Computed values

compound	symmetry	system	theory	remark	theoretical band gap [eV]	experimental value
SnGeAs2	Cm, #8	-	PBEsol+D3(BJ)	doubtful: the gap is so narrow that the bands may be crossed or inverted	0.1	-
Hg3Mg3Se2S4	Cm, #8	-	DFT-r2SCAN	-	1.3	-
chalcopyrite GaAgTe2	-	biaxially strained by +1.5% in the (110) plane	DFT-r2SCAN	-	0.7	unstrained GaAgTe2 (I-42d): band gap = 1.32 eV
Zr2SSeTe2	P3m1, #156	+1.6% strain applied along the [11-20] axis	HSE06+D3(BJ)	-	0.0	-
Zn2CdMgTe4	Amm2, #38	-	WC	-	1.0	-
Ga3InN3As	Cm, #8	-	DFT-HSE06	-	0.0	-
B3As2Sb	Imm2, #44	+3% strain applied along the [010] axis	DD-r2SCANH	-	1.2	-
Pd5Ta	Cmmm, #65	biaxially strained by +1.6% in the (010) plane	DFT-r2SCAN	-	0.0	-